DFT results

B2Al2P3Sb (Cm) | MACE-MPA-0+D3(BJ) (machine-learned potential) | volume 17.2 Å³/atom
ordered Rb0.5Na0.5CuH2 (F-43m) | HSE | volume 13.8 Å³/atom
ordered Ta0.5Nb0.5WCo4 (P3m1), -3% strain applied along the [1-100] axis | HSE | computed band gap 0.00 eV
Mo4Mn5CrCo2 (C2/m) | r²SCAN | bulk modulus 298 GPa
SrPdP6 (C2/m) | r²SCAN (remark: doubtful: the gap is so narrow that the bands may be inverted) | hole mass (harmonic mean over directions) 0.288 m_e
TaFe2 (Fd-3m) | optB88-vdW | volume 13.0 Å³/atom
AuGaSeTe (P-6m2) | LDA | volume 26.8 Å³/atom
SmCuO3 (Pm-3m) | GGA-PBEsol | volume 10.7 Å³/atom
FrAg2CuSe2 (C2/m) | PET-MAD-S 1.6 (machine-learned potential) (remark: doubtful: it relaxed to a cell whose proportions differ from the given one's by over 8%) | energy of formation -0.47 eV/atom
PbZn5Te6 (P3m1) | GGA-PBEsol | hole mass (harmonic mean over directions) 0.318 m_e
Mn5Fe (Cm), +0.8% biaxial strain in the (100) plane | HSE | density of states within about 0.2 eV of the Fermi level 0.500 states/eV per atom | energy relative to the unstrained cell 1.810 meV/atom | mean in-plane stress, positive in tension 3.593 GPa
ordered Ta0.5Nb0.5Mo (Pmmm) | GGA-PBEsol | transverse speed of sound in a polycrystal 2.612 km/s | elastic Debye temperature 344.6 K
VO2 (Cmcm) | r²SCAN (remark: doubtful: the run may have ended in a false, metastable or unconverged electronic or spin state) | volume 11.8 Å³/atom; vs measured: VO2 (P21/c): volume 9.84 Å³/atom (diffraction)
Cd6TiO8 (Fm-3m) | HSE | mean electron mass 0.24 m_e
Ta4CrW3N4 (I4mm) | LDA | computed band gap 0.00 eV
LiH3N3C3Se3Cl (R3m) | GGA-PBEsol (remark: doubtful) | mean electronic relative permittivity 4.252 | long-wavelength refractive index (mean over directions) 2.062
ordered In0.5Ga0.5P0.75As0.25 (Pm), +0.75% (001) biaxial strain | r2SCAN+rVV10 | hole mass (harmonic mean over directions) 0.170 m_e | energy relative to the unstrained cell 1.232 meV/atom | mean in-plane stress, positive in tension 1.145 GPa
TiNiSi-type TiPtGe | GGA-PBEsol | density of states within about 0.4 eV of the Fermi level 0.460 states/eV per atom | shear modulus (Hill average) 82.52 GPa | Young's modulus (Hill average) 216.2 GPa | Poisson's ratio (Hill average) 0.310 | longitudinal speed of sound in a polycrystal 5.122 km/s | transverse speed of sound in a polycrystal 2.689 km/s
Rh2Al2Sn (P-3m1), with the lattice vectors of Rh2In2Sn | GGA-PBEsol | density of states within about 0.2 eV of the Fermi level 0.482 states/eV per atom
MgPd2Ag (Fm-3m) | optB88-vdW | volume 16.3 Å³/atom
ordered CGe0.5Si0.5 (R3m) | r²SCAN | computed band gap 0.00 eV
MgCr3VS8 (R3m) | PET-OMat-S (machine-learned potential) | energy of formation -0.82 eV/atom
ordered Cd0.6Zn0.4Se0.6Te0.4 (Cm), -1.5% strain applied along the [100] axis | r²SCAN (remark: doubtful) | hole mass (harmonic mean over directions) 0.440 m_e
Zr2HfCu3 (P4/mmm) | PET-OMat-S (machine-learned potential) | bulk modulus 116 GPa